CaAl2Si2 (P-3m1), (11-20) surface, 8.3 Å film; LDA; ionization energy 4.04 eV
PbBr2 (P3m1), sheet, 2 layers; rVV10; ionization energy 6.99 eV
In₃Ga₂As₃Sb₂ (R3m, rhombohedral), (112̄0) surface plane, 8.8 Å slab; SCAN; ionization energy 4.95 eV
BiSb₃Se₃Te₃ (Cm, monoclinic), 2D sheet, layer count 1; SCAN; ionization energy 5.29 eV
InGa₄Sb₅ (R3m, rhombohedral), (112̄0) surface plane, 6.7 Å slab; PBE; ionization energy 4.60 eV
perovskite cadmium metastannate, (001) surface plane, 11.1 Å slab; r2SCAN+D3(BJ); ionization energy 6.89 eV
K2TiF6 (P-3m1), (10-10) surface, 4.9 Å film; r2SCAN+D3(BJ)-ATM; ionization energy 7.64 eV
alpha-quartz germanium dioxide (P3₁21, trigonal), (0001) surface plane, 9.5 Å slab; r2SCAN+SOC; ionization energy 8.63 eV
ZnSiAsSb, thin (112̄0)-oriented layer, ~8 Å thick, indexed on the ordered crystal's axes; PBEsol; ionization energy 4.87 eV
FeAlF₅ (Immm, orthorhombic), (100) surface plane, 3.6 Å slab; PBEsol; ionization energy 5.24 eV
TiSiC₂ (P6₃mc, hexagonal), (101̄0) surface plane, 5.6 Å slab; PBE; ionization energy 5.18 eV
Ge₃Si (R3m, rhombohedral), (112̄0) surface plane, 6.0-Å-thick slab passivated with hydrogen; MS2; ionization energy 4.89 eV
CdI2-type platinum diselenide, 2D sheet, N = 2 layers; r²SCAN; ionization energy 5.04 eV
cadmium sulfide (CdS) (P6₃/mmc, hexagonal), (112̄0) surface plane, 15.3 Å slab; HSEsol; ionization energy 6.66 eV; vs experimental value: CdS (P63mc): ionisation energy 7.21 eV
Zr₂SSe₂Te, 2D sheet; HSEsol; ionization energy 5.57 eV
CdHgTe₂, thin (112̄0)-oriented layer, ~7 Å slab cut parallel to the {110} planes of the cubic parent structure; HSE06@PBE; ionization energy 5.51 eV
MgZnCl4, Cu substituting for Zn in a sheet, 25% Cu; AM05; ionization energy 7.19 eV
SnSiC₂ (R3m, rhombohedral), (112̄0) surface plane, 10.0 Å slab; HSE06; ionization energy 5.49 eV
SiO2 (C2221), (110) surface, 13.1 Å film; LDA; ionization energy 7.15 eV; vs experimental value: SiO2 (amorphous): ionisation energy 9.4 eV
hexagonal zinc sulfide, (101̄0) surface plane, 6.6 Å slab; PBE+D3; ionization energy 5.92 eV; vs experimental value: ZnS (phase not stated): ionisation energy 7.5 eV (photothreshold)
SnPtS₄ (P2/m, monoclinic), 2D sheet, layer count 1; rev-vdW-DF2; ionization energy 6.36 eV
SnGeS₂Se₂ (P2/m, monoclinic), 2D sheet, layer count 1; PBEsol+D3(BJ); ionization energy 5.83 eV
thallium iodide (TlI) (Cmcm, orthorhombic), 2D sheet, layer count 1; LDA; ionization energy 5.48 eV; vs experimental value: TlI (Cmcm): ionisation energy 5.6 eV (p-type)
wurtzite cadmium selenide, (101̄0) surface plane, 7.5 Å slab; PBE+D4; ionization energy 5.67 eV; vs experimental value: CdSe (P63mc): ionisation energy 6.6 eV (photoemission threshold)